Calculated properties

* BiSbSeTe₂, isolated sheet, uniaxial ε = -3% along the shortest lattice translation: GGA-PBEsol electron affinity χ 4.33 eV
* cubic SrSnO₃: optB88-vdW V/N 14.0 Å^3/atom; vs measured: SrSnO3 (Pnma): volume = 13.07 Å³/atom (diffraction)
* yttrium aluminum nitride YAlN₂ (space group I4₁/amd): GGA-PBE calculated VBM–CBM gap 1.16 eV
* LiSbO2 (space group P4mm), +1.6% uniaxial strain along [110]: vdW-DF-cx (remark: doubtful: it relaxed to a cell whose proportions differ from the given one's by over 8%; without LO-TO splitting) highest Γ-point phonon frequency 508 cm⁻¹
* ordered Sn₀.₂₅Si₀.₇₅ (space group Fmm2), ε_biax = -1.5% in the (010) plane: GGA-PBEsol energy difference ΔE with respect to the unstrained lattice 4.713 meV atom⁻¹, average in-plane normal stress (+ tensile, − compressive) -2.026 GPa
* BiTeI, isolated sheet, biaxially strained in plane by +2%: GGA-PBEsol (remark: without LO-TO splitting) highest Γ-point phonon frequency 148 cm⁻¹
* KBe₂BO₃F₂ (space group R32), [11-20] axis strained uniaxially by -1.6%: GGA-PBEsol me* 0.58 mₑ
* cobalt niobium sulfide CoNbS₄, isolated sheet: LDA E_vac − EF 5.38 eV
* Li₁₆Ta₂N₈O (space group R-3): HSE06@PBE calculated minimum direct band gap 4.615 eV
* Ca₂VGeO₆ (space group P4/mmm): GGA-PBEsol density ρ 4.695 g/cm³, average nearest-neighbor distance 2.021 Å, a-axis length 3.745 Å, unit-cell parameter c 7.558 Å, mean bond length between the V site and its 6 nearest neighbours 1.890 Å
* chromium molybdenum oxide Cr₂MoO₉ (space group P-3m1), with the lattice vectors of Re₂MoO₉: GGA-PBEsol (remark: doubtful) DOS within ~0.4 eV of EF 0.576 states/eV per atom
* ordered Ga₀.₅Al₀.₅N (space group P3m1), (0001) biaxial strain, ε∥ = +1.6%, ε⊥ = 0: HSE06@PBE calculated minimum direct band gap 3.735 eV
* strontium titanium tantalum oxide Sr₂TiTaO₆ (space group P4/mmm): WC DOS within ~0.2 eV of EF 0.198 states/eV per atom
* GeBi3SbS7 (space group P3m1): LDA calculated VBM–CBM gap 0.51 eV
* Y₂Sc₂AlInAs₆ (space group P2/m): GGA-PBEsol V/N 21.5 Å^3/atom
* As₄NI (space group P3m1): rev-vdW-DF2 V/N 21.4 Å^3/atom
* cubic BaSnO₃, [001] axis strained uniaxially by +0.5%: r²SCAN (remark: doubtful) hole effective mass mh* harmonically averaged over directions 1.035 mₑ
* indium tantalum selenide InTaSe₄ (space group P-6m2), under 2 GPa pressure: r2SCAN+D3(BJ) V/N 22.5 Å^3/atom
* ordered In₁.₅Al₀.₅O₃ (space group R3), ε_biax = -1.2% in the (10-10) plane: GGA-PBE calculated minimum direct band gap 1.729 eV
* intermetallic Ag₂Cu₃AuSn₂ (space group Pm), with the lattice vectors of Ag₂Cu₃NiSn₂: r²SCAN calculated VBM–CBM gap 0.00 eV
* MnCoPd3Ni3 (space group P-4m2), +1% biaxial strain in the (001) plane: r2SCAN+rVV10 net magnetization 1.14 μ_B/atom
* Pb₃As₂O₈ (space group C2): GGA-PBEsol me* 1.22 mₑ
* intermetallic Ru₃Ni (space group P-6m2), ε_biax = +1% in the (0001) plane: PET-OMat-S (machine-learned potential) (remark: without LO-TO splitting) highest Γ-point phonon frequency 271 cm⁻¹
* CdPbAs2 (space group P-4m2), at 4 GPa: LDA (remark: doubtful) DOS within ~0.2 eV of EF 0.150 states/eV per atom